In the lab, GeSe (Pnma) shows an electron affinity of 4.27 eV (ionisation energy less the band gap).
Task: estimate the optB88-vdW result for a free-standing 2D crystal of orthorhombic germanium(II) selenide (1 monolayer).
Answer: E_vac − E_CBM 3.5 eV

Task: estimate the r2SCAN meta-GGA result for a (100)-oriented surface of In4GaP2As3 [Imm2] (4.2 Å thick film).
Answer: ionization potential 5.4 eV

Task: estimate the MACE-MPA-0 (machine-learned potential) result for a (100)-oriented surface of HfTiGe2Si2 [C2] (4.3 Å thick film).
Answer: surface energy per unit area 1.2 J/m²

Task: estimate the DFT (PBE) result for Ga substituting for Fe (site 2 of 2) in FeCoSi [P-3m1] (under -1.2% of biaxial strain in the (0001) plane (on the ordered crystal's own axes), 8.33% Ga) (remark: doubtful: the cell's symmetry or starting geometry may have kept it from a lower structure).
Answer: average DOS within approximately ±0.4 eV of the Fermi level 0.923 states/eV per atom, spin polarisation of the electronic states near the Fermi level -27.49 %, M_tot per cell 21.62 Bohr magnetons and largest single-site spin moment (m_max) 2.369 Bohr magnetons

Task: estimate the PET-OMat-S (machine-learned potential) result for VMoCo3Ni [C2].
Answer: formation energy from the elements 0.0 eV atom⁻¹

Task: estimate the DFT-LDA result for TiTaCoAl3 [Amm2].
Answer: average DOS within approximately ±0.2 eV of the Fermi level 0.789 states/eV per atom and largest single-site spin moment (m_max) 0.000 Bohr magnetons

Task: estimate the DFT (PBEsol) result for a neutral Sn-on-Si antisite defect (SnSi) (site 1 of 3) in ordered Sn0.25Si0.75C [P3m1] (32-atom host supercell).
Answer: average nearest-neighbor outward relaxation at the defect site 0.173 Å and largest displacement magnitude among host-lattice atoms 0.197 Å

Q: What does DFT-LDA give for a free-standing 2D crystal of SnGeBi4Te8 [Cm] (1 monolayer) (remark: doubtful)?
A: The E_vac − E_CBM is 5.1 eV.